Simulation summary

Au2CaGeSe2Te2 (No. 5) | HSE (remark: doubtful: the cells may differ in a second way, such as a distortion that only some of them made, so their differences needn't come from the stated change) | computed smallest direct gap 2.231 eV
BaTl2Te4 (No. 125) | r²SCAN50 | computed smallest direct gap 2.084 eV
SnPtS2TeSe (No. 12), uniaxially strained by +2.4% along [010], zero transverse strain | N12-SX | computed smallest direct gap 1.194 eV
LaAgOSe (No. 129), uniaxial strain ε = -1% along [001] | HSE | computed smallest direct gap 2.168 eV | energy relative to the unstrained cell 0.401 meV/atom | uniaxial stress, positive in tension -0.634 GPa
strontium molybdate (No. 125) | HSE | computed smallest direct gap 4.641 eV
ZnInAlS4 (No. 82), (100) in-plane biaxial strain of +3% | HSE | computed smallest direct gap 3.126 eV | energy relative to the unstrained cell 7.562 meV/atom | mean in-plane stress, positive in tension 1.701 GPa
ordered LiScS0.5Te1.5 (No. 5), fixed Li2In2STe3 cell | r²SCAN+D3(BJ)-ATM | computed smallest direct gap 2.220 eV
chalcopyrite magnesium silicon arsenide | HSE | computed smallest direct gap 1.842 eV [measured: band gap = 1.83 eV]
Hf2N2Se (No. 71) | HSE | computed smallest direct gap 2.946 eV
ordered Ga0.75Al0.25P0.25As0.75 (No. 25), +3% (001) biaxial strain, out-of-plane dimension fixed | GGA-PBEsol | computed smallest direct gap 0.512 eV
antifluorite dimagnesium carbide, (110) in-plane biaxial strain of +0.75% | HSE | computed smallest direct gap 2.194 eV
Rb2NaP (No. 194), (0001) in-plane biaxial strain of +0.75% | rSCAN | computed smallest direct gap 0.577 eV
KSbTe2 (P4mm) | r²SCAN | computed smallest direct gap 0.408 eV
Sc2S2Se (No. 71), uniaxially strained by +2% along [001], zero transverse strain | HSE | computed smallest direct gap 2.663 eV
BeZnTe2 (No. 115), uniaxial strain ε = +1.6% along [110] | GGA-PBEsol | computed smallest direct gap 1.907 eV
Cs3NbO2S2 (No. 44) | rev-vdW-DF2 | computed smallest direct gap 2.801 eV
InAl2PAs2 (No. 119) | HSE | computed smallest direct gap 2.030 eV
HfPtSi (No. 216), at 7.5 GPa | RS-DDH | computed smallest direct gap 2.564 eV
Y2CBr2 (No. 166) | PBE0 | computed smallest direct gap 2.333 eV
Ga5AlP4As2 (No. 156), uniaxially strained by +2% along [11-20], zero transverse strain | HSE | computed smallest direct gap 1.504 eV | energy relative to the unstrained cell 3.784 meV/atom | uniaxial stress, positive in tension 2.755 GPa
MgCdSSe (P3m1), at 4 GPa | r²SCAN | computed smallest direct gap 2.116 eV
Be2Hg2ZnS5 (No. 119) | PBE0 | computed smallest direct gap 2.753 eV
NaGaSnS4 (No. 82) | r²SCAN+SOC | computed smallest direct gap 2.896 eV
Ba2GeSe4 (No. 40), (001) in-plane biaxial strain of -2.4% | r²SCAN+SOC | computed smallest direct gap 2.207 eV
RbO3Br (No. 160) | r²SCAN | computed smallest direct gap 4.266 eV
AgCuHgSiS4 (I-4) | HSE | computed smallest direct gap 1.551 eV
CuPt-ordered In0.5Al0.5P (No. 160), uniaxial strain ε = +1% along [0001] | GGA-PBEsol | computed smallest direct gap 1.444 eV [measured: In0.5Al0.5P (alloy, F-43m): smallest direct gap = 2.61 eV (film, 6e+17 carriers per cm³, p-type cladding layer in laser structure, photoreflectance)]
ordered Cd0.8Hg0.2Se0.4Te0.6 (No. 160) | r²SCAN | computed smallest direct gap 0.341 eV
Sn2OF2 (No. 12) | M08-HX | computed smallest direct gap 5.571 eV
ordered Si0.5Sn0.5 (No. 186), (0001) in-plane biaxial strain of -1.5% | DSH | computed smallest direct gap 1.156 eV
AgAuI2 (No. 194), fixed KAuI2 cell | HSE | computed smallest direct gap 2.503 eV
Sr2ScNbO6 (No. 12) | HSE | computed smallest direct gap 4.573 eV